η-Ti3N2 by HISS => electronic DOS in a window of about ±0.2 eV centered on the Fermi energy 0.230 states/eV per atom, Voigt–Reuss–Hill shear modulus 181.4 GPa, Hill-averaged Young's modulus 440.1 GPa, second-order elastic constant C11 524.9 GPa, second-order elastic constant C12 104.8 GPa, second-order elastic constant C13 128.9 GPa
LaBi2O4Br in P4/mmm, uniaxial ε_[100] = +1.6%, ε_⊥ = 0 by PBEsol => total (electronic + ionic) dielectric constant 38.6
BaVN3 in Cmcm by r²SCAN => formation energy per atom -0.99 eV/atom
BaSbAsO6 in P312, 16 GPa by PBEsol => lowest optical-branch frequency at the BZ center (negative for an imaginary mode) 95.84 1/cm
LaHS2 in P21/m by PBEsol => atomic volume 21.4 A^3/atom
Hg4Se2STe in Amm2 by r2SCAN+D3(BJ)-ATM => atomic volume 29.7 A^3/atom
SrRu2S4O2 in C2, -2% (001) biaxial strain by r²SCAN => lowest optical-branch frequency at the BZ center (negative for an imaginary mode) -45.81 1/cm
Ir2GaAl in P4/mmm by SG4 => Debye temperature from elastic wave velocities 309.0 K
Cs2K2Mg4Sb3As in I4mm by HSE06 => formation energy per atom -0.69 eV/atom
CrB-type VB, +2.4% (100) biaxial strain by optB88-vdW => atomic volume 9.4 A^3/atom [observed: unstrained VB (Cmcm): volume 9.16 Å³/atom (295 K, diffraction)]
Rh2CuAl3 in P4/mmm by HSEsol => electronic DOS in a window of about ±0.4 eV centered on the Fermi energy 0.180 states/eV per atom
SnO in Pmn21, +1% biaxial strain in the (001) plane by DD-r2SCANH => calculated bandgap 2.58 eV [observed: unstrained SnO (P4/nmm): band gap 0.7 eV (indirect, approximate)]
Cu3Au-type ZrIr3 by HSE06 => lowest optical-branch frequency at the BZ center (negative for an imaginary mode) 146.9 1/cm
Sc2PBi in P63/mmc, +0.5% (11-20) biaxial strain by HSE06 => calculated bandgap 0.00 eV
Sr2PdPtO6 in P312 by DD-RSH-CAM => calculated bandgap 4.51 eV
B2NP in I-42d by GFN1-xTB (tight binding) (remark: without LO-TO splitting) => highest phonon wavenumber at q = 0 (without LO–TO splitting) 897 1/cm